First-principles data

| Compound | Symmetry | Case | measured | Functional | Remark | Formation energy per atom [eV/atom] |
|---|---|---|---|---|---|---|
| HfWO4 | Pmmm | - | - | WC | - | -2.68 |
| monoclinic Si6Ge2CSn3 | Cm | - | - | DFT-r2SCAN | - | 0.32 |
| HfZrSiGeO8 | I-4m2 | - | - | DFT-PBE | - | -2.87 |
| MgCdCu2O4 | Pm | - | - | DFT-PBEsol | - | -1.06 |
| orthorhombic NiCoGeSi | Pmn21 | - | - | DFT-PBE | doubtful: it includes the strain energy of another functional's geometry | -0.38 |
| hexagonal TaC | P63/mmc | - | TaC (Fm-3m): formation enthalpy = -144.1 kJ/mol (compiled thermochemical value) | PET-MAD-S 1.6 (machine-learned potential) | - | -0.62 |
| monoclinic ZnMg2Si3N6 | Cm | - | - | PW91 | doubtful: it includes the strain energy of another functional's geometry | -0.76 |
| TiN | - | - | formation enthalpy = -336.6 kJ/mol (NaCl type) | DFT-PBEsol | doubtful: it includes the strain energy of another functional's geometry | -1.93 |
| monoclinic Al4ScYN6 | Pm | - | - | PET-MAD-S 1.6 (machine-learned potential) | - | -1.47 |
| Ga8TeSe3S4 | - | nanosheet | - | PET-OMAD-S (machine-learned potential) | - | -0.56 |
| HfPtSe4 | C2/m | - | - | PET-MAD-S 1.6+D3(BJ) (machine-learned potential) | - | -0.97 |
| triclinic InYSiGeO7 | P1 | - | - | MACE-MPA-0 (machine-learned potential) | - | -2.58 |
| InGa5As6 | Cm | - | - | PET-MAD-S 1.6+D3(BJ) (machine-learned potential) | - | -0.42 |
| monoclinic MoWO4 | Cm | nanosheet, 1 layer | - | DFT-r2SCAN | doubtful: it includes the strain energy of another functional's geometry | -2.05 |
| orthorhombic Rh3Ir3HfAs4 | Amm2 | - | - | WC | doubtful: it includes the strain energy of another functional's geometry | -0.36 |
| monoclinic TiHfBr8 | P2 | - | - | PBE+D3(BJ) | - | -1.53 |
| orthorhombic Al3PN2 | Cmc21 | - | - | BLYP | doubtful: it includes the strain energy of another functional's geometry | -1.18 |
| InGa4Al3Sb4As4 | Pm | - | - | DFT-PBE | doubtful: it includes the strain energy of another functional's geometry | -0.23 |
| monoclinic Cd4S2SeTe | Cm | - | - | DFT-r2SCAN | - | -0.70 |
| orthorhombic Ba2Si3Ge | Imm2 | - | - | SevenNet-l3i5 (machine-learned potential) | - | -0.40 |
| WMnAs | P4/nmm | - | - | MACE-MPA-0 (machine-learned potential) | - | 0.07 |
| rhombohedral CsGeCl3 | R3m | - | - | DFT-PBE | - | -1.41 |
| monoclinic As2SSeBrCl | Pm | - | - | DFT (LDA) | doubtful: it includes the strain energy of another functional's geometry | -0.49 |
| trigonal GaIn2B3N3P3 | P31m | - | - | DFT-PBE | - | -0.21 |
| cubic PdKCsF6 | F-43m | - | - | DFT (LDA) | doubtful: it includes the strain energy of another functional's geometry | -2.30 |
| trigonal SnPdNiAu | P3m1 | - | - | DFT-PBEsol | - | -0.07 |
| triclinic Zn2Hg5Cd3Te10 | P1 | - | - | DFT-PBEsol | - | -0.26 |
| monoclinic Ga2AlInAs3Sb | Cm | - | - | DFT (LDA) | - | -0.24 |
| rhombohedral BAlAsSb | R3m | - | - | DFT-PBE | - | 0.03 |
| monoclinic ScBN2 | C2/m | - | - | DFT-PBE | - | -1.08 |
| rhombohedral Hf3SSe5 | R3 | - | - | rev-vdW-DF2 | - | -1.41 |
| triclinic CdZn3K4O6 | P1 | - | - | DFT-PBE | doubtful: it includes the strain energy of another functional's geometry | -1.28 |